Calculated properties

Q: What does PBEsol give for ZnSc₂Se₄ spinel?
A: The calculated E_g is 0.00 eV.
In the lab, ZnSc2Se4 (Fd-3m) shows a band gap of 1.35 eV (powder, diffuse reflectance).

Task: estimate the WC result for InGa2PSbAs (space group P1) (remark: doubtful: the gap is so narrow that the bands may be crossed or inverted).
Answer: calculated E_g 0.04 eV

Task: estimate the rev-vdW-DF2 result for ordered In₀.₅Ga₀.₅S (space group P3̄m1, no. 164).
Answer: calculated E_g 0.85 eV

Task: estimate the PBEsol result for a (112̄0)-oriented surface of delta1-MoN (8.6 Å film).
Answer: calculated E_g 0.00 eV
Experimentally, bulk MoN (P63mc) has a band gap of 0 eV (a metal, no gap).